compound  symmetry  system  functional  volume per atom [A^3/atom]  experiment
orthorhombic CoGe2 (cobalt digermanide)  Cmce  uniaxial [010] strain of -0.5%  GGA-PBEsol  14.0  -
rhombohedral MgCr4S8  R3m  -  GGA-PBE  18.3  -
cubic InN (indium nitride)  F-43m  -  GGA-PBE  16.3  InN (P63mc): volume 15.39 Å³/atom (diffraction)
tetragonal HfWCoSi2  I-4m2  -1.5% isotropic strain within the (001) plane  GGA-PBEsol  14.5  -
hexagonal WPF  P-6m2  -  LDA  14.1  -
monoclinic SiC (silicon carbide)  Cm  uniaxial [010] strain of -0.8%  GGA-PBEsol  10.8  unstrained SiC (R3m): volume 10.36 Å³/atom (diffraction)
TiCrC2  R-3m  +3% uniaxial strain along [11-20]  MACE-MPA-0 (machine-learned potential)  9.0  -
tetragonal ordered Ti0.25Zr0.75O2  I4/mmm  at a pressure of 2 GPa  GGA-PBE  10.7  -
Sn2SiGe3  P3m1  +2% biaxial strain in the (0001) plane  GGA-PBEsol  26.9  -
AlB2-type ScB2  P6/mmm  -1% uniaxial strain along [1-100]  GGA-PBE  10.0  unstrained ScB2 (P6/mmm): volume 10.08 Å³/atom (diffraction)
Ga2NAs  R3m  -  BLYP  18.7  -
trigonal ordered Sn0.5Si4.5C  P3  +2% isotropic strain within the (0001) plane  GGA-PBE  18.1  -